Simulation summary

When Cs2AuH (R-3m) is calculated with WC (remark: doubtful), the mean electron effective mass is 0.32 m_e.
When AcAgOSe (P4/nmm) (+0.5% biaxial strain in the (110) plane) is calculated with HSE06 hybrid DFT, the calculated smallest direct gap is 1.953 eV.
As measured, Ti (P63/mmc) has a volume of 17.64 Å³/atom (diffraction). We ran DFT (PBEsol) on hexagonal close-packed Ti and found that its volume is 16.7 Å³/atom.
In the lab, LaSCl (Pbcm) shows a volume of 28.01 Å³/atom (diffraction). When LaSCl (Pnma) is calculated with PET-MAD-S 1.6+D3(BJ) (machine-learned potential), the volume is 23.5 Å³/atom.
When In<sub>3</sub>GaAs<sub>2</sub>Sb<sub>2</sub> (C2/m) is calculated with r2SCAN meta-GGA, the density of states within about 0.2 eV of the Fermi level is 0.486 states/eV per atom.
We ran rVV10 on AuS2I (C2221) (remark: without LO-TO splitting) and found that its highest zone-center phonon frequency is 578 cm-1.
When TiPdNiAu (I-4m2) is calculated with SevenNet-0 (machine-learned potential), the bulk modulus is 167 GPa.
When Al<sub>4</sub>PBiSb<sub>2</sub> (P-4m2) is calculated with HSE06 hybrid DFT, the mean electron effective mass is 0.15 m_e.
We ran DFT (PBEsol) on NaBiSe2 (R3m) and found that its volume is 26.8 Å³/atom.
We ran r²SCAN+rVV10 on Zr<sub>2</sub>HfNbSe<sub>8</sub> (C2/m) and found that its volume is 24.5 Å³/atom.
When Na<sub>5</sub>H<sub>4</sub>Cl (Immm) is calculated with SevenNet-0 (machine-learned potential), the formation energy is -0.49 eV/atom.
When F (P63/m) (at 1 GPa) is calculated with HSE06+D3, the mean distance to the nearest neighbour is 1.388 Å, the shortest distance from F to its first shell of neighbours is 1.388 Å and the longest distance from F to its first shell of neighbours is 1.388 Å.